r²SCAN+U gives HfMnO12Ti4 (Cmmm, no. 65) a maximum local moment m_max of 2.62 μB, a saturation magnetic polarisation Js of 0.00 T and an energy of the lowest non-ferromagnetic order relative to the ferromagnetic state of -4 meV per magnetic atom.

r2SCAN meta-GGA predicts that OTi (Pm-3m, no. 221) has a maximum local moment m_max of 0.23 μB, a saturation magnetic polarisation Js of 0.21 T, a magnitude of the spin polarisation of the Fermi-level density of states of 14 % and an energy of the lowest non-ferromagnetic order relative to the ferromagnetic state of 7.4 meV per magnetic atom.

r2SCAN meta-GGA predicts that Ni3Pd (C2/m, no. 12) has a maximum local moment m_max of 0.93 μB, a saturation magnetic polarisation Js of 0.66 T, a magnitude of the spin polarisation of the Fermi-level density of states of 72 % and an energy of the lowest non-ferromagnetic order relative to the ferromagnetic state of 158 meV per magnetic atom. Experiment gives Ni0.75Pd0.25 (alloy, Fm-3m) a saturation moment per atom of 0.59 μB.

r2SCAN meta-GGA predicts that O4RbSc15 (P-3m1, no. 164) (remark: the magnetic order is undecided) has a maximum local moment m_max of 0.47 μB, a saturation magnetic polarisation Js of 0.23 T, a magnitude of the spin polarisation of the Fermi-level density of states of 16 % and an energy of the lowest non-ferromagnetic order relative to the ferromagnetic state of 0.0 meV per magnetic atom.

HSE06 hybrid DFT predicts that Ca7LiO12V4 (P3m1, no. 156) has a maximum local moment m_max of 2.23 μB, a saturation magnetic polarisation Js of 0.04 T and an energy of the lowest non-ferromagnetic order relative to the ferromagnetic state of -70 meV per magnetic atom.

r²SCAN+rVV10 gives Sr3N8 (P4/mmm) a maximum local moment m_max of 0.28 μB and a saturation magnetic polarisation Js of 0.00 T.

r²SCAN+U+rVV10 predicts that Co4(TeO6)(TeO3)2 (P-1) has a maximum local moment m_max of 2.93 μB, a saturation magnetic polarisation Js of 0.00 T and an energy of the lowest non-ferromagnetic order relative to the ferromagnetic state of -17 meV per magnetic atom.

r2SCAN meta-GGA gives Ca8CoNbO39RbTa10Tl3 (P1, no. 1) a maximum local moment m_max of 2.77 μB, a saturation magnetic polarisation Js of 0.00 T and an energy of the lowest non-ferromagnetic order relative to the ferromagnetic state of -8.5 meV per magnetic atom.

r2SCAN meta-GGA gives Mn2RuSn (I-4m2) a maximum local moment m_max of 3.80 μB, a saturation magnetic polarisation Js of 0.00 T, a magnitude of the spin polarisation of the Fermi-level density of states of 76 % and an energy of the lowest non-ferromagnetic order relative to the ferromagnetic state of -162 meV per magnetic atom.

r2SCAN meta-GGA gives UPt6Sn (P4/mmm) a maximum local moment m_max of 1.71 μB, a saturation magnetic polarisation Js of 0.17 T, a magnitude of the spin polarisation of the Fermi-level density of states of 78 % and an energy of the lowest non-ferromagnetic order relative to the ferromagnetic state of 13 meV per magnetic atom.

HSE06 hybrid DFT gives Gd3HK3NO5 (C2/m, no. 12) (remark: the magnetic order is undecided) a maximum local moment m_max of 6.91 μB, a saturation magnetic polarisation Js of 0.00 T and an energy of the lowest non-ferromagnetic order relative to the ferromagnetic state of -2 meV per magnetic atom.

r²SCAN+U predicts that Pb2Mn3O8 (C2/m) has a maximum local moment m_max of 2.64 μB, a saturation magnetic polarisation Js of 0.60 T and an energy of the lowest non-ferromagnetic order relative to the ferromagnetic state of 1 meV per magnetic atom.